DFT results

In2H2SeS (space group P-1, triclinic) (2/2 SL) was studied in rev-vdW-DF2, where its mean electron mass equals 0.27 m_e.

L12 Pt3Sn was studied in r²SCAN, where its energy of formation equals -0.39 eV/atom. Experimentally, Pt3Sn (Pm-3m) has a formation enthalpy of -0.52 eV per atom (give or take 0.022, at 298 K, by direct calorimetry).

MnFeCo6Ga4 (space group Cmmm, orthorhombic) (2/2 SL) was studied in GGA-PBEsol, where its net moment equals 0.79 μB/atom.

Within SG4, Cu2GeSTe2 (space group Imm2) (remark: doubtful: it includes the strain energy of another functional's geometry) is found to have an energy of formation of -0.09 eV/atom.

beta-titanium was studied in r²SCAN, where its volume equals 17.2 Å³/atom. Measurements on Ti (Im-3m) find a volume of 17.68 Å³/atom (298 K, diffraction).

ditungsten boride (space group Pbcn, orthorhombic) was studied in HSE, where its calculated band gap equals 0.00 eV. When W2B (I4/mcm) is measured, the band gap is 0 eV (a metal, no gap).

Within GGA-PBEsol, ScCu4Sn (space group F-43m, cubic) is found to have an energy of formation of -0.24 eV/atom.

Within GGA-PBEsol, ZrTiCo4 (space group F-43m, cubic) is found to have a volume of 12.4 Å³/atom.